Simulation summary

alpha-WC, +1.6% uniaxial strain parallel to [0001] by optPBE-vdW => volume per atom 10.8 Å³/atom [observed: unstrained WC (P-6m2): volume 10.38 Å³/atom (300 K, diffraction)]
LaAg2GeSi [I4mm], +1.2% biaxial strain in the (001) plane by r2SCAN-L => volume per atom 20.8 Å³/atom
Ag₂BiAsO₆ [#5] by DFT (PBEsol) => volume per atom 13.6 Å³/atom
Sc₂NiSb [#38] by OFR2 => volume per atom 19.7 Å³/atom